We ran LAK on GeSi3O8 in C2 (+2% biaxial strain in the (001) plane) and found that its hole mass (harmonic mean over directions) is 2.372 m_e. We ran DFT (PBE) on pyrochlore AgTaO3 in Fd-3m (+2.4% biaxial strain in the (110) plane, other dimensions held) (remark: doubtful) and found that its hole mass (harmonic mean over directions) is 1.111 m_e. We ran r²SCAN+rVV10 on PAsO4 in Pnma, #62 (-2.4% isotropic strain within the (001) plane) (remark: without LO-TO splitting) and found that its top optical phonon is 1252 cm⁻¹. We ran DFT (PBE) on TiTaSi4 in Amm2 (-0.75% biaxial strain in the (001) plane) and found that its density of states within about 0.2 eV of the Fermi level is 0.428 states/eV per atom. We ran DFT (PBEsol) on titanium niobium tungsten nitride (Ti2Nb3WN6) in P3m1, #156 and found that its density of states within about 0.4 eV of the Fermi level is 0.445 states/eV per atom. We ran PBEsol+D3 on ordered Si0.25Ge0.75O2 in Immm, #71 (-1% isotropic strain within the (001) plane) and found that its mean electron mass is 0.29 electron masses. We ran DFT (PBEsol) on CuPt-type In0.5Al0.5P (-3.6% biaxial (0001) strain at constant perpendicular cell length) and found that its mean electron mass is 0.31 electron masses. We ran DFT (PBEsol) on L12 Fe3Ge (remark: without LO-TO splitting) and found that its top optical phonon is 287 cm⁻¹. We ran SevenNet-l3i5 (machine-learned potential) on scandium yttrium oxide (ScYO3) in R32, #155 and found that its volume is 13 Å³ per atom. We ran DFT (LDA) on the Pt-Fe compound Pt3Fe in P4/mmm, #123 (-0.8% uniaxial deformation along [100]) and found that its lattice constant c is 3.818 Å, its density is 19.00 g/cm³, its mean distance to the nearest neighbour is 2.697 Å, its shortest distance from Fe to its first shell of neighbours is 2.697 Å, its longest distance from Fe to its first shell of neighbours is 2.712 Å and its mean transverse strain is 0.289 %. Experiment gives unstrained Pt3Fe (isoferroplatinum, Pm-3m) a density of 18.42 g/cm³ (calculated from X-ray cell). When lanthanum nickel arsenide (LaNiAs) in P6_3/mmc, #194 is calculated with DFT (PBE), the largest spin moment on one atom is 0.000 μB. We ran rev-vdW-DF2 on ordered WSe0.75Te1.25 in Pm, #6 and found that its mean distance from the W site to its 6 nearest neighbours is 2.667 Å. When GaAlNP in P3m1, #156 is calculated with DFT (PBE), the volume is 16 Å³ per atom. When In2Al2N3Sb in P3m1, #156 is calculated with DFT (LDA), the density of states within about 0.2 eV of the Fermi level is 0.146 states/eV per atom. When B1 PbTe is calculated with DFT (PBEsol), the calculated band gap is 0.6 eV. When PbTe (Fm-3m) is measured, the band gap is 0.32 eV (rock salt, 300 K, earlier experiment). We ran DFT (PBE) on ordered HgSe0.25Te0.75 in R-3m, #166 (lattice fixed to that of Pb4SeTe3) and found that its calculated band gap is 0.0 eV. We ran DFT (r2SCAN) on ScB5N6 in P-62m, #189 and found that its calculated smallest direct gap is 2.919 eV. When titanium oxide (TiO2) in P4_2/mnm, #136 (lattice fixed to that of SnO2) is calculated with DFT (PBEsol), the mean distance to the nearest neighbour is 2.056 Å and the mean distance from the Ti site to its 6 nearest neighbours is 2.069 Å. We ran DFT (r2SCAN) on manganese cobalt silicide (MnCoSi) in Pnma, #62 and found that its density of states within about 0.4 eV of the Fermi level is 0.279 states/eV per atom, its spin polarisation near the Fermi level is -3.75 % and its largest spin moment on one atom is 3.417 μB. Measurements on it find an ordered moment of 2.2 μB (for Mn, roughly, in the non-collinear state). We ran DFT (PBEsol) on ordered Al0.5Ga0.5As in P-4m2, #115 (+0.8% isotropic strain within the (001) plane) (remark: without LO-TO splitting) and found that its top optical phonon is 379 cm⁻¹. We ran PET-MAD-S 1.6 (machine-learned potential) on yttrium scandium indium nitride (Y2ScInN4) in R3m, #160 (-3% isotropic strain within the (0001) plane) and found that its volume is 13 Å³ per atom. We ran DFT (PBEsol) on bismuth selenide (Bi2Se) in P-3m1, #164 (-2.4% isotropic strain within the (10-10) plane) and found that its lattice constant c is 23.39 Å, its density is 9.155 g/cm³, its mean distance to the nearest neighbour is 2.984 Å, its shortest distance from Se to its first shell of neighbours is 2.920 Å, its longest distance from Se to its first shell of neighbours is 3.360 Å and its strain normal to the (10-10) plane is 4.966 %. When magnesium tantalum silicide (MgTa11Si8) in P4/m, #83 is calculated with DFT (PBE), the density is 11.70 g/cm³, the mean distance to the nearest neighbour is 2.542 Å, the lattice constant a is 6.730 Å, the lattice constant c is 7.020 Å and the mean distance from the Ta site to its first shell of neighbours is 2.698 Å. When barium strontium titanium oxide (BaSrTi2O6) in P4/mmm, #123 is calculated with PBE0, the calculated smallest direct gap is 4.093 eV. In the lab, BaSrTi2O6 (alloy, Pm-3m) shows a smallest direct gap of 3.96 eV (film, optical transmittance). We ran DFT (PBEsol) on the Ag-Au-Sn compound Ag2AuSn in P3m1, #156 (+0.5% isotropic strain within the (0001) plane) and found that its lattice constant a is 3.045 Å, its lattice constant c is 9.405 Å, its density is 11.69 g/cm³, its mean distance to the nearest neighbour is 2.875 Å, its shortest distance from Ag to its first shell of neighbours is 2.827 Å and its longest distance from Ag to its first shell of neighbours is 3.071 Å. We ran SevenNet-l3i5 (machine-learned potential) on 21R-SiC (+1.5% uniaxial deformation along [1-100]) and found that its energy relative to the unstrained cell is 2.385 meV/atom and its uniaxial stress, positive in tension is 4.889 GPa. We ran DFT (PBEsol) on ilmenite-type MnNiO3 in R-3, #148 (-2.4% isotropic strain within the (11-20) plane) and found that its strain normal to the (11-20) plane is 2.000 %. When WTaSe2Te2 in P-6m2, #187 is calculated with DFT (PBE), the density of states within about 0.2 eV of the Fermi level is 0.537 states/eV per atom. When sodium copper iodide (Na3CuI4) in R-3m, #166 (at a pressure of 1.5 GPa) is calculated with DFT (PBE), the lattice constant a is 4.335 Å, the lattice constant c is 43.49 Å, the density is 4.505 g/cm³, the mean distance to the nearest neighbour is 3.059 Å, the shortest distance from I to its first shell of neighbours is 2.921 Å and the longest distance from I to its first shell of neighbours is 3.169 Å. When Pt4S3Se3Te2 in Pm, #6 (+0.8% uniaxial deformation along [010]) is calculated with DFT (PBEsol), the volume is 21 Å³ per atom. We ran MACE-MPA-0 (machine-learned potential) on HfGeSi4N8 in Pm, #6 (+1.5% uniaxial deformation along [010]) and found that its energy relative to the unstrained cell is 2.725 meV/atom and its uniaxial stress, positive in tension is 4.838 GPa. We ran DFT (PBE) on rhombohedral Sb in R-3m (+2.4% uniaxial strain along [0001]) and found that its energy relative to the unstrained cell is 1.145 meV/atom and its uniaxial stress, positive in tension is 0.604 GPa.